formula; symmetry; case; observed; theory; remark; result
Li₂Au₃Cl₆; C2/m; at 4.5 GPa; -; DFT-PBE; doubtful; D(E) averaged from about 0.4 eV below to about 0.4 eV above E_F 0.333 states/eV per atom
Li₂FeCo₃O₈; R3m; -; -; DFT-PBE; doubtful; "D(E) averaged from about 0.4 eV below to about 0.4 eV above E_F 0.393 states/eV per atom; degree of spin polarisation around E_F 63.28 %"
CuAu-I-type PtMn; -; -; ordered moment = 4.3 μB (powder, for Mn, 295 K, neutron diffraction); BLYP; -; "D(E) averaged from about 0.4 eV below to about 0.4 eV above E_F 0.559 states/eV per atom; largest local magnetic moment (spin contribution) 3.567 μ_B"
Ag₁₂Sn₃Sb; Pmm2; -4.5% uniaxial strain along [100]; -; revTPSS; -; D(E) averaged from about 0.4 eV below to about 0.4 eV above E_F 0.257 states/eV per atom
δ3-MoN; -; +2.25% biaxial strain in the (0001) plane; -; DFT-PBE; -; D(E) averaged from about 0.4 eV below to about 0.4 eV above E_F 0.374 states/eV per atom
SnSi11; C222; at 3 GPa; -; SCAN; -; D(E) averaged from about 0.4 eV below to about 0.4 eV above E_F 0.338 states/eV per atom
Pt3CoSi4; P21/m; +1% biaxial strain in the (010) plane; -; DFT-PBEsol; -; "D(E) averaged from about 0.4 eV below to about 0.4 eV above E_F 0.259 states/eV per atom; strain energy per atom 2.300 meV/atom; mean biaxial stress (tension positive) 2.586 GPa"
Zr₁₀AlCd₆Sn; P3̄1m; -; -; AM05; -; D(E) averaged from about 0.4 eV below to about 0.4 eV above E_F 1.142 states/eV per atom